Calculated properties

SrZrO3 (space group Imma) | MACE-MPA-0 (machine-learned potential) | volume 14.4 Å³/atom; vs expt.: SrZrO3 (Pnma): volume = 13.79 Å³/atom (diffraction)
HgBe3S4 (space group Cm) | DFT-PBE | volume 17.3 Å³/atom
rhombohedral Al₂AsSb (space group R3m, no. 160) | DFT-PBE | volume 26.8 Å³/atom
tetragonal Nb₂CaBaO₆ (space group P4/mmm, no. 123), (001) biaxial strain, ε = -3% | DFT-PBEsol | volume 12.5 Å³/atom
rhombohedral Al₂BiLuO₆ (space group R3, no. 146), (0001) biaxial strain, ε = -1.2% | DFT-PBE | volume 10.7 Å³/atom
monoclinic NiPS₃ (space group C2/m, no. 12), +1% strain applied along the [100] axis | PBE+D3(BJ) | volume 17.7 Å³/atom
tetragonal V₂AgScO₆ (space group I4̄2m, no. 121) | PET-OMat-S (machine-learned potential) | volume 11.0 Å³/atom
hexagonal W₂GeSi (space group P6̄m2, no. 187) | revPBE | volume 15.8 Å³/atom